Crystal, Space group, Case, Functional, Result, lab value
Pu3Al, P4mm, +1.2% biaxial strain in the (001) plane, DFT (PBEsol), lattice constant a 4.616 Å; lattice constant c 3.678 Å; density 16.09 g/cm³; mean distance to the nearest neighbour 2.639 Å; shortest distance from Al to its first shell of neighbours 2.915 Å; longest distance from Al to its first shell of neighbours 3.339 Å, "unstrained Pu3Al (SrPb3 type, P4/mmm): density = 13.45 g/cm³ (X-ray diffraction)"
KVS2O8, C2/m, -, DFT (r2SCAN), lattice constant a 8.201 Å; lattice constant b 5.159 Å; lattice constant c 7.809 Å; density 2.844 g/cm³; mean distance to the nearest neighbour 1.625 Å; β of the conventional cell 94.28 °, -
RbLiCuAs, P21/m, +1% equibiaxial strain in (001), hybrid DFT (HSE06), lattice constant a 6.395 Å; lattice constant b 5.027 Å; lattice constant c 6.555 Å; density 3.647 g/cm³; mean distance to the nearest neighbour 2.678 Å; shortest distance from Rb to its first shell of neighbours 3.394 Å, -
HfRuSi, P-62m, -, DFT (r2SCAN), lattice constant a 6.623 Å; lattice constant c 3.664 Å; density 11.01 g/cm³; mean distance to the nearest neighbour 2.558 Å, "a = 6.643, c = 3.646 Å"
Sr3PbSn2O9, P-3m1, at 8 GPa, hybrid DFT (HSE06), lattice constant a 5.720 Å; lattice constant c 7.017 Å; density 7.111 g/cm³; mean distance to the nearest neighbour 2.175 Å; shortest distance from O to its first shell of neighbours 1.998 Å; longest distance from O to its first shell of neighbours 2.071 Å, -
Ti6IrBi, Pm-3, -, DFT (r2SCAN), lattice constant a 5.135 Å; density 8.445 g/cm³; mean distance to the nearest neighbour 2.522 Å; shortest distance from Ir to its first shell of neighbours 2.835 Å; longest distance from Ir to its first shell of neighbours 2.835 Å, -
red copper oxide (Cu2O), Imma, -, DFT (r2SCAN), lattice constant a 6.621 Å; lattice constant b 7.476 Å; lattice constant c 3.151 Å; density 6.093 g/cm³; mean distance to the nearest neighbour 1.862 Å, Cu2O (Pn-3m): density = 6 g/cm³ (293 to 298 K)
Ni2AgSn6, C2/m, -0.75% equibiaxial strain in (001), DFT (r2SCAN), lattice constant a 12.84 Å; lattice constant b 4.157 Å; lattice constant c 9.161 Å; density 8.061 g/cm³; mean distance to the nearest neighbour 2.673 Å; shortest distance from Ni to its first shell of neighbours 2.629 Å, -
Y2ScHf3Ir6, Immm, -, DFT (r2SCAN), lattice constant a 4.535 Å; lattice constant b 7.000 Å; lattice constant c 13.62 Å; density 14.68 g/cm³; mean distance to the nearest neighbour 2.814 Å, -
Ti3Co2Ni, C2/c, under uniaxial strain of -0.75% in the [001] direction, DFT (r2SCAN), lattice constant a 4.944 Å; lattice constant b 13.59 Å; lattice constant c 4.911 Å; density 6.715 g/cm³; mean distance to the nearest neighbour 2.444 Å; shortest distance from Ni to its first shell of neighbours 2.418 Å, -
Ca2SbH, P4/nmm, -, hybrid DFT (HSE06), lattice constant a 4.609 Å; lattice constant c 8.645 Å; density 3.670 g/cm³; mean distance to the nearest neighbour 2.535 Å, -
SrRu2O6, P-31m, -0.75% equibiaxial strain in (11-20), DFT (r2SCAN), lattice constant a 5.246 Å; lattice constant c 5.078 Å; density 5.255 g/cm³; mean distance to the nearest neighbour 1.995 Å; shortest distance from Ru to its first shell of neighbours 1.928 Å; longest distance from Ru to its first shell of neighbours 1.935 Å, "unstrained SrRu2O6 (P-31m): a = 5.207, c = 5.222 Å (7.5 K, neutron powder diffraction)"